Computed values

In the lab, AgBr (Fm-3m) at ambient pressure shows a band gap of 2.7 eV (indirect). When rock-salt silver monobromide (at p = 2 GPa) is calculated with HSE06, the calculated band gap is 1.85 eV.
When B2 ScAg (at p = 5 GPa) is calculated with r2SCAN, the phonon-limited resistivity at 300 K is 17.7 μΩ cm.
In experiments on Cu (Fm-3m), the plasma energy is 8.88 eV (Drude fit to measured dielectric function). When Cu in Fm-3m is calculated with PBEsol, the density of states within about 0.2 eV of the Fermi level is 0.299 states/eV per atom, the mean Fermi velocity is 10.87 10⁵ m/s, the Drude plasma energy (mean over directions) is 9.086 eV and the resistivity times mean free path, ρλ (mean over directions) is 6.511 10⁻¹⁶ Ω m².
We ran r2SCAN on AuCu3-type ScGa3 (ε_biax = -2.25% in the (111) plane) and found that its lowest optical phonon at the zone centre (negative if imaginary) is 125.1 cm⁻¹.
When 2H-AgInO2 in P63/mmc is calculated with PET-OMAD-S (machine-learned potential), the shear modulus (Hill average) is 30.10 GPa, the Young's modulus (Hill average) is 83.37 GPa, the elastic constant C11 is 167.8 GPa, the elastic constant C12 is 71.49 GPa, the elastic constant C13 is 86.69 GPa and the elastic constant C33 is 305.1 GPa.
When the scandium titanium nitride ScTiN2 in P4/mmm is calculated with LDA, the volume is 9.9 Å³ per atom.
In experiments on LiF (Fm-3m), the band gap is 14.2 eV. We ran GW (G0W0@PBE) on griceite (lithium fluoride) and found that its calculated smallest direct gap is 13.53 eV.
When rock-salt zirconium(IV) carbide in Fm-3m is calculated with revPBE, the density of states within about 0.2 eV of the Fermi level is 0.155 states/eV per atom, the mean Fermi velocity is 5.626 10⁵ m/s, the Drude plasma energy (mean over directions) is 3.147 eV and the resistivity times mean free path, ρλ (mean over directions) is 32.14 10⁻¹⁶ Ω m².
We ran PBE on BP (boron monophosphide) in Fm-3m (remark: doubtful: it includes the strain energy of another functional's geometry) and found that its energy relative to the zinc blende structure is 1093 meV/atom.
We ran r2SCAN on C1 N1 Nb1 V1 in Pmm2 and found that its formation energy is -0.74 eV per atom.
We ran PBEsol on ScAlN2 in R-3m (-0.8% biaxial strain in the (0001) plane) and found that its shear modulus (Hill average) is 171.8 GPa, its Young's modulus (Hill average) is 418.0 GPa, its elastic constant C11 is 502.9 GPa, its elastic constant C12 is 136.7 GPa and its elastic constant C13 is 100.5 GPa.
When CoCuAl2 intermetallic in Fm-3m is calculated with PBEsol, the elastic Debye temperature is 493.4 K.
Experimentally, SiO2 (amorphous, fused silica) has a band gap of 9.0 eV (298 K). When β-cristobalite SiO2 in I-42d is calculated with HSE06@PBE, the calculated band gap is 7.72 eV.
In the lab, TiC (Fm-3m) shows a volume of 10.13 Å³/atom (diffraction). When rock-salt titanium(IV) carbide is calculated with PBE, the volume is 10.2 Å³ per atom.
When Ba2TeSe in P4/mmm is calculated with LDA, the transverse speed of sound in a polycrystal is 2.004 km/s and the elastic Debye temperature is 198.2 K.
We ran PBEsol on cubic Laves phase SrIr2 and found that its volume is 18.6 Å³ per atom.
As measured, unstrained AlP (F-43m) has a thermal conductivity of 0.9 W/(cm K) (300 K). As measured, unstrained AlP (cubic, F-43m) has a thermal conductivity of 92 W/(m K). As measured, unstrained AlP (zincblende, F-43m) has a thermal conductivity of 90 W/(m K) (298 K). We ran PET-OMAD-S (machine-learned potential) on zinc-blende AlP in F-43m (+1.5% biaxial strain in the (001) plane) and found that its mean lattice thermal conductivity at 300 K is 83.15 W/(m K), its lattice thermal conductivity across the c axis at 300 K is 84.08 W/(m K), its lattice thermal conductivity along the c axis at 300 K is 81.29 W/(m K) and its mean lattice thermal conductivity at 300 K with a single isotope of each element is 83.15 W/(m K).
When α-ditantalum carbide is calculated with PET-OMAD-S (machine-learned potential), the shear modulus (Hill average) is 110.0 GPa, the Young's modulus (Hill average) is 284.9 GPa, the elastic constant C11 is 422.5 GPa, the elastic constant C12 is 117.2 GPa, the elastic constant C13 is 148.5 GPa and the elastic constant C33 is 418.0 GPa.
In the lab, KYS2 (R-3m) at ambient pressure shows a = 4.022, c = 21.884 Å (293 K, diffraction). We ran PBEsol on the potassium yttrium sulfide KYS2 in R-3m (at p = 4 GPa) and found that its lattice constant a is 3.905 Å, its lattice constant c is 21.10 Å, its density is 3.434 g/cm³, its mean distance to the nearest neighbour is 2.782 Å, its shortest distance from S to its first shell of neighbours is 2.695 Å and its longest distance from S to its first shell of neighbours is 2.695 Å.
When As1 Ga1 P2 Sb2 in I-4m2 (at the lattice parameters of In2GaP2As) is calculated with PBE+D3(BJ), the calculated band gap is 0.00 eV.
When HfV3N4 in P4/mmm is calculated with SevenNet-0 (machine-learned potential) (remark: without LO-TO splitting), the highest zone-center phonon is 611 cm⁻¹.
We ran r2SCAN on the mercury zinc telluride HgZn2Te3 in I-4m2 (remark: doubtful: it includes the strain energy of another functional's geometry) and found that its formation energy is -0.43 eV per atom.
We ran PBEsol on MgSiN2 in R-3m and found that its volume is 8.4 Å³ per atom.
When the hafnium tantalum carbide HfTaC2 in P4/mmm (1:1 superlattice) is calculated with r2SCAN, the elastic Debye temperature is 586.3 K.